{"formula": "M-fergusonite TaDyO₄", "xc": "r2SCAN", "B0 [GPa]": 169}
{"formula": "tetragonal AlNi₅P", "sg": "P4/mmm", "xc": "r2SCAN", "G-modulus [GPa]": 104, "Young's modulus E [GPa]": 267}
{"formula": "orthorhombic Ca₂SrN₂", "sg": "Ibca", "case": "(110) surface plane", "xc": "r2SCAN+U", "remark": "may be polar", "specific surface energy [J/m^2]": 0.91}
{"formula": "tetragonal NbCu₃O₄", "sg": "I4̄2m", "xc": "HSE06", "computed band gap [eV]": 1.38}
{"formula": "rhombohedral Ta₇Li₄PoO₂₂", "sg": "R3̄", "xc": "r2SCANh", "computed band gap [eV]": 1.63}
{"formula": "monoclinic Ta₂La₉PoO₂₁", "sg": "C2/m", "xc": "r2SCANh", "computed band gap [eV]": 1.89}
{"formula": "hexagonal FeMnP", "case": "(112̄1) surface plane", "xc": "r2SCAN", "specific surface energy [J/m^2]": 1.59}
{"formula": "Co2Mn4O11", "sg": "C2/c", "xc": "r2SCAN+U", "O vacancy formation energy E_vac at the surface [eV]": 1.67}
{"formula": "Cr8Ni3Zn", "sg": "C2/m", "xc": "r2SCAN", "average volume per atom [Å³ per atom]": 12.3}
{"formula": "rhombohedral Zn₅Hf₃", "sg": "R3̄m", "xc": "r2SCAN", "site magnetic moment (max.) [μ_B]": 0.60, "saturation magnetic polarisation Js [T]": 0.22, "unsigned degree of spin polarisation at EF [%]": 11, "min(E_non-FM) − EFM [meV per magnetic atom]": 22}
{"formula": "hexagonal Co₄YB", "sg": "P6/mmm", "case": "(112̄2) surface plane", "xc": "r2SCAN", "specific surface energy [J/m^2]": 2.10}
{"formula": "NbNi6Al", "sg": "Pm-3m", "case": "face: (1 1 1)", "xc": "r2SCAN", "surface energy of the most stable (111) termination [J/m^2]": 2.21, "electron work function ϕ of the (111) facet in its energetically favoured termination [eV]": 4.97}
{"formula": "Sc6Hf2WC8", "sg": "P-31m", "case": "compare: mixture", "xc": "RPBE", "RPBE band gap [eV]": 0.00}
{"formula": "tetragonal K₂CaH₄F₈", "sg": "P4/nnc", "xc": "r2SCAN", "G-modulus [GPa]": 15, "Young's modulus E [GPa]": 40}
{"formula": "orthorhombic Rh₂Ho₃Si₃", "sg": "Cmcm", "xc": "r2SCAN", "B0 [GPa]": 121}
{"formula": "tetragonal BeAgNaSiS₄", "sg": "I4̄", "case": "(301) surface plane", "xc": "r2SCAN", "specific surface energy [J/m^2]": 0.44}
{"formula": "hexagonal Ni₂NaSbTe₂", "sg": "P6₃/mmc", "xc": "r2SCAN", "average volume per atom [Å³ per atom]": 21.7}
{"formula": "cubic Ir₈Ni₁₃Si₂B₆", "sg": "Fm3̄m", "xc": "r2SCAN", "theoretical density [g/cm³]": 12.79, "formation energy ΔEcp relative to the most competing phases [meV per atom]": -8, "cohesive energy [eV/atom]": 5.96, "total density of states (TDOS) at EF [per eV per atom]": 0.49}
{"formula": "tetragonal VTaSr₂O₆", "sg": "I4/m", "xc": "r2SCAN+U", "site magnetic moment (max.) [μ_B]": 1.47, "saturation magnetic polarisation Js [T]": 0.00, "min(E_non-FM) − EFM [meV per magnetic atom]": -32}
{"formula": "monoclinic HfSc₂O₅", "sg": "C2/c", "xc": "HSE06", "computed lowest direct bandgap [eV]": 5.95, "computed Eg (with SOC) [eV]": 5.83}
{"formula": "orthorhombic AgNaF₄", "sg": "Cmc2₁", "xc": "HSE06", "computed lowest direct bandgap [eV]": 3.65, "computed Eg (with SOC) [eV]": 3.58}
{"formula": "orthorhombic Co₄NiTe₁₀", "sg": "Pnnm", "xc": "r2SCAN", "enthalpy of formation [eV/atom]": -0.16}
{"formula": "ScB2", "sg": "I41/amd", "xc": "r2SCAN", "B0 [GPa]": 197, "experimental value": "ScB2 (P6/mmm): bulk modulus 196 GPa (powder, high-pressure X-ray diffraction)"}
{"formula": "cubic Pd₁₆Sc₆Ge₇", "sg": "Fm3̄m", "xc": "r2SCAN", "theoretical density [g/cm³]": 8.74, "formation energy ΔEcp relative to the most competing phases [meV per atom]": 39, "cohesive energy [eV/atom]": 4.81, "total density of states (TDOS) at EF [per eV per atom]": 0.45}
{"formula": "tetragonal La₂CaO₂", "sg": "I4/mmm", "xc": "r2SCAN", "B0 [GPa]": 28}
{"formula": "cubic OsSc₂Si", "sg": "F4̄3m", "xc": "r2SCAN+rVV10", "theoretical density [g/cm³]": 8.08, "formation energy ΔEcp relative to the most competing phases [meV per atom]": 227, "cohesive energy [eV/atom]": 5.97}
{"formula": "rhombohedral La₈Ca₄Te₁₅", "sg": "R3m", "case": "treated as non-magnetic", "xc": "r2SCAN+rVV10", "average volume per atom [Å³ per atom]": 38.0}
{"formula": "tetragonal Al₃Fe₅B₂", "sg": "P4/mbm", "xc": "r2SCAN", "B0 [GPa]": 153}
{"formula": "monoclinic AgGePH₃I₂Br", "sg": "Cc", "xc": "HSE06", "enthalpy of formation [eV/atom]": -0.29}
{"formula": "KLiSn2", "sg": "P-1", "xc": "r2SCAN+rVV10", "average volume per atom [Å³ per atom]": 31.1}
{"formula": "orthorhombic Ga₃Co₅", "sg": "Cmmm", "xc": "r2SCAN", "enthalpy of formation [eV/atom]": -0.14}
{"formula": "cubic CuBaAs", "sg": "P2₁3", "case": "(110) surface plane, slab: large", "xc": "r2SCAN", "H adsorption energy (r2SCAN) [eV]": -0.30, "CO adsorption energy (r2SCAN) [eV]": -1.00, "r2SCAN adsorption energy of H relative to that of CO [eV]": 0.70}